Simulation summary

Ti2Ni2GeSi3 in No. 6, -2% [100] uniaxial strain
functional: MACE-MPA-0 (machine-learned potential)
E_strained − E_unstrained: 2.089 meV atom⁻¹
σ (uniaxial, tension positive): -2.346 GPa

FeRu in No. 129
functional: GGA-PBEsol
electronic density of states near the Fermi level (within about 0.2 eV): 1.034 states/eV per atom
spin polarisation of the electronic states near the Fermi level: 0.08 %
highest spin magnetic moment among all atomic sites: 2.368 μ_B

CsAgO in No. 139, I-4m2 starting geometry
functional: PW91
remark: doubtful: it includes the strain energy of another functional's geometry
E_f: -0.85 eV per atom

Ga2PAs in No. 156
functional: GFN1-xTB (tight binding)
V/N: 23.2 A^3/atom

4H-SiC in P63mc, +1% biaxial strain in the (10-10) plane
functional: GFN1-xTB (tight binding)
V/N: 11.5 A^3/atom
observed: unstrained SiC (R3m): volume = 10.35 Å³/atom (diffraction)

MgZn2O3 in Imm2
functional: SevenNet-0 (machine-learned potential)
V/N: 12.4 A^3/atom

CaZnSeTe in R3m
functional: GGA-PBE
V/N: 25.5 A^3/atom

wurtzite BP in No. 186
functional: BLYP
elastic tensor component C33: 420.0 GPa
elastic tensor component C44: 135.6 GPa
isotropic Poisson ratio (VRH): 0.103
empirically predicted hardness HV: 24.16 GPa
vL (polycrystal): 11.24 km/s
isotropic aggregate VS: 7.477 km/s
observed: BP (F-43m): Poisson's ratio = 0.19; BP (sphalerite, F-43m): microindentation hardness = 37 GPa (low-temperature form)